First-principles data

Nb3Mo2N5 (P-6m2) by HSEsol → computed band gap 0.00 eV
MnZnGe (I4/mmm) by HSE12s → computed band gap 0.00 eV
Ti2N2O (I4/mmm) by HSE06 hybrid DFT → computed band gap 1.74 eV
columbium carbide (NbC) (Amm2) by r2SCAN meta-GGA → computed band gap 0.00 eV [lab value: NbC (Fm-3m): band gap = 0 eV (a metal, no gap)]
Ir3VTi4 (I4/mmm) by LAK → computed band gap 0.00 eV
Na2CdSiSe4 (I-42m) by HSEsol → computed band gap 2.65 eV
MoZrS4 (Pmmn), uniaxial [100] strain of +3.6% by HSE06+D3(BJ) → computed band gap 0.00 eV
1T-vanadium(IV) sulfide by PBEsol+SOC → computed band gap 0.00 eV
YCaLiF6 (P3) by HISS → computed band gap 11.61 eV
PdRh (P-6m2), fixed PtPd cell by TM → computed band gap 0.00 eV
Sr2MoO5 (C2), at 6 GPa by HSE06 hybrid DFT → computed band gap 4.57 eV
Ag4Hg (Immm) by BEEF-vdW → computed band gap 0.00 eV
InCdAsS (R3m) by r2SCAN0 → computed band gap 1.87 eV
Li2GeSSe2 (Cmc2_1) by r2SCAN meta-GGA → computed band gap 2.20 eV
ZnAg5 (P4/mmm) by rSCAN → computed band gap 0.00 eV
Ga3Mg6Si2Ge (C2), -2.4% biaxial strain in (001), no Poisson relaxation by HISS → computed band gap 0.00 eV
Mn2Ge (P6_3/mmc), under biaxial strain of +1% in the (0001) plane by r2SCAN+SOC → computed band gap 0.00 eV
Zn2Sr3K (P4mm) by optB88-vdW → computed band gap 0.00 eV
m-zirconium(IV) oxide, uniaxial [010] strain of -1.2% by PBEsol0 → computed band gap 5.97 eV [lab value: unstrained ZrO2 (P21/c): band gap = 5.5 eV]
VNICl3 (P-1) by r2SCANh → computed band gap 2.00 eV
Al4CS2O2 (Cmc2_1) by evGW0@r2SCAN → computed band gap 3.48 eV
SnCdK2Cl6 (R-3) by HSE06 hybrid DFT → computed band gap 3.21 eV
discandium trisulfide (Sc2S3) (C2/c) by vdW-DF3-opt1 → computed band gap 0.96 eV [lab value: Sc2S3 (Fddd): band gap = 2.53 eV (powder, diffuse reflection spectroscopy)]
RbCs3Te2 (P-4m2), pressure: 0.5 GPa by DFT-LDA → computed band gap 1.69 eV